DFT results

HgGaSbTe (R3m) by r2SCAN+rVV10 → density 6.88 g/cm³, energy above competing phases 29 meV/atom, cohesive energy 2.45 eV/atom, states at Fermi level 0.00 per eV per atom
orthorhombic BaNb2O6 (C2221) by r²SCAN → theoretical band gap 3.45 eV [experiment: band gap = 3.77 eV (powder, diffuse reflectance)]
AlS6Y3 (Cmc21), (110)-oriented surface by r²SCAN → ionization potential 5.94 eV
pyrochlore Lu2O7Ti2 by HSE06 → theoretical least direct gap 4.36 eV
ThCr2Si2-type KNi2Se2 (I4/mmm), double counting: fixed, kelvin: 600 by r2SCAN+DMFT at 600 K with a fixed double counting → magnetic ions' share of the states at the poorer edge of the gap by DMFT, taken as 0 if there is no gap or a wide band sets it 0.00 %
FLa4N3 (Cmmm) by r²SCAN → magnetic moment 0.00 μB/atom
C3Ta4 (C2/m) by r²SCAN → volume 12.3 Å³/atom
FNTh (R-3m) by the Bethe-Salpeter equation (on r2SCAN's bands) → binding energy of the lowest singlet exciton by the Bethe-Salpeter equation 0.519 eV, separation of the lowest singlet from the first that isn't dark 519 meV